compound, symmetry, system, functional, remark, result, observed
Au3Ag2In, P-6m2, -, HISS, -, lowest optical-branch frequency at the BZ center (negative for an imaginary mode) 33.99 cm-1, -
K2Cs2SSe, P4mm, -, DFT-LDA, -, E_f -1.03 eV per atom, -
GaLi2Pt, "F-43m, cubic", -, HISS, -, atomic volume 13.6 Å³ per atom, volume 13.97 Å³/atom (diffraction)
BaN2Ti, "P4/nmm, tetragonal", fixed BaHfN2 cell, DFT (PBEsol), -, theoretical band-gap energy 0.64 eV, -
CuGa2Pt2, "P-3m1, trigonal", -, WC, -, average DOS within approximately ±0.2 eV of the Fermi level 0.375 states/eV per atom, -
tungsten oxytetrachloride (WOCl4), "I4, tetragonal", "(001)-plane biaxial strain: +1%, cell clamped out of plane", GLLB-SC, -, theoretical band-gap energy 3.24 eV, -
CoInIrLu, "F-43m, cubic", -, optB86b-vdW, -, atomic volume 16.7 Å³ per atom, -
AlN4RuW2, "P3m1, trigonal", -, HSE06 hybrid DFT, -, atomic volume 11.2 Å³ per atom, -
BeCd3Se2Te2, "Fmm2, orthorhombic", -, MACE-MPA-0 (machine-learned potential), -, E_f -0.52 eV per atom, -
AsSTa, "P21/c, monoclinic", -, r2SCAN meta-GGA, -, E_f -0.60 eV per atom, -
Ag3CuSe6Si2, "P1, triclinic", -, r2SCAN meta-GGA, -, "directional harmonic mean hole mass ⟨1/m_h*⟩⁻¹ 0.817 mₑ; maximum zone-centre phonon frequency ω_max of the modelled cell 452.4 cm-1; E_mix (ref. Cu2SiSe3 and Ag2SiSe3, both Cmc21) 5.989 meV per atom", -
Sn2GePb5, Cmm2, -, DFT (PBEsol), without LO-TO splitting, highest Γ-point phonon frequency 185 cm-1, -
Sb3ScSe2Te4, "Pm, monoclinic", -, r²SCAN+D3(BJ), -, CBM effective mass 0.25 mₑ, -
N, P63/mmc, "+4.5% uniaxial strain along [11-20], other dimensions held", r²SCAN+rVV10, -, strain energy per atom -1.497 meV per atom; uniaxial tensile stress (negative in compression) 0.263 GPa, -
AuInMg, "F-43m, cubic", -, r2SCAN meta-GGA, -, atomic volume 22.4 Å³ per atom, -
K4Sb2Zn, "R-3m, rhombohedral", +2% isotropic strain within the (10-10) plane, DFT (PBEsol), -, atomic volume 42.8 Å³ per atom, -